Computed values

Within PBE0, perovskite caesium cadmium fluoride is found to have a calculated band gap of 6.12 eV.
Within PBE, CeHf3N5 [Cmcm] is found to have a B_0 of 204 GPa.
Sr2CrO4 [Fd-3m] was studied in r2SCAN+U, where its atomic volume equals 15.0 Å³ per atom. When Sr2CrO4 (Pna21) is measured, the volume is 14.80 Å³/atom (diffraction).
orthorhombic K3 Te7 [#65] was studied in PBEsol, where its E_f equals -0.50 eV atom⁻¹.
Within r2SCAN+rVV10, monoclinic Ca2 P2 Se6 [#14] is found to have a B_0 of 37 GPa.
β-Na2ThF6 was studied in r²SCAN, where its shear modulus equals 29.2 GPa and its Young modulus equals 75 GPa.
monoclinic calcium perchlorate [#12] was studied in r²SCAN, where its calculated E_g^dir equals 6.56 eV.
Within r2SCAN+U, orthorhombic Mn2 O3 Sr1 [#71] is found to have an atomic volume of 13.1 Å³ per atom.
rhombohedral F6 Mn1 Zn1 [#148] was studied in r2SCAN+U, where its decomposition energy per F2 released equals 3.44 eV per molecule and its mass of F2 liberated in step 1 per unit mass of starting material equals 8.1 %.
Within r²SCAN, monoclinic C2 Te1 U1 [#12] is found to have an atomic volume of 21.7 Å³ per atom.
cubic Ge1 Ni1 Zn1 [#216] was studied in r²SCAN, where its atomic volume equals 14.6 Å³ per atom.
Within a learned potential (on structures that it relaxed and DFT didn't), NaCuZrS3 [Cmcm] (ion: Na, by: vacancy, directions: 1) is found to have a Na vacancy migration barrier along the lowest-energy path (machine-learning potential) of 0.40 eV.